- monoclinic Fe1 Pd6 Zn5 in C2/m, (100) surface plane, film thickness 19.6 Å: HISS work function Φ 4.64 eV
- cubic Cs2 F6 Ir1 K1 in Fm-3m, (110) surface plane, film thickness 6.4 Å: GGA-PBEsol VBM depth below vacuum 3.57 eV
- rhombohedral La2 Rh1 in R-3m, (11-20) surface plane, film thickness 4.2 Å: r²SCAN work function Φ 2.79 eV
- Ga5Al2N5P2 in P1, neutral Al vacancy (4-fold site), 28-atom cell, from the pure elements: HSE (remark: doubtful: it includes the strain energy of another functional's geometry) formation enthalpy 5.00 eV
- hexagonal Al3 Ge2 Ni1 Y3 in P-62m, (10-10) surface plane, film thickness 6.0 Å: vdW-DF work function Φ 3.01 eV
- orthorhombic Ca1 Li1 Sb1 in Pnma, neutral Caᵢ, 24-atom simulation cell, with respect to the elemental phases: BEEF-vdW (remark: doubtful: it includes the strain energy of another functional's geometry) formation enthalpy 3.18 eV
- rhombohedral Ba3 O9 Y4 in R3, Pt_Y (site 2 of 4), sublattice concentration 1/8: HSE theoretical max. energy gap near EF 2.793 eV, theoretical occupied-unoccupied gap 1.584 eV, M_tot per cell 1 μ_B, max. atomic spin moment ms 0.520 μ_B; vs measured: undoped Ba3 O9 Y4 (R3): band gap = 5.59 eV (powder, diffuse reflectance)
- orthorhombic Cd4 Hg2 S5 Te1 in C222: MVS theoretical max. energy gap near EF 1.492 eV, theoretical occupied-unoccupied gap 1.492 eV